Computed values

With HSE, we obtain for NaAg2SbS3 (Cc, No. 9) a theoretical band gap of 2.19 eV.

Calculations on BaSO4 (P-1) with r²SCAN yield a density of 4.52 g/cm³ and a cohesive energy of 5.14 eV/atom. Experiment gives BaSO4 (Pnma) a cohesive energy of 2929 kJ/mol (298 K, standard enthalpy of atomisation). Experiment gives BaSO4 (orthorhombic, Pnma) a density of 4.5 g/cm³ (298 K).

With GGA-PBEsol, we obtain for Sr2Cu2O5 (Ima2) a magnetic moment of 0.00 μB/atom.

Calculations on calcite-type gallium borate with a fit to the RPA's screening (on r²SCAN's bands) yield an inverse range of the screening of 1.54 Å⁻¹.

With r²SCAN, we obtain for A15 Ti3Hg a volume of 17.3 Å³/atom. Measurements on Ti3Hg (Pm-3n) find a volume of 17.44 Å³/atom (diffraction).

Calculations on α-rubidium azide with r²SCAN yield a density of 2.84 g/cm³, an energy above competing phases of -19 meV/atom and a cohesive energy of 3.96 eV/atom. As measured, it has a density of 2.79 g/cm³ (tetragonal, 298 K).

With r²SCAN+U, we obtain for NaV2F6 (Pmn2_1, No. 31) a density of 3.46 g/cm³ and an energy above competing phases of 16 meV/atom.

With r²SCAN+rVV10, we obtain for K2NiF4-type K2CoF4 (I4/mmm) a density of 3.36 g/cm³, an energy above competing phases of -8 meV/atom and a cohesive energy of 4.23 eV/atom. As measured, K2CoF4 (I4/mmm) has a density of 3.22 g/cm³.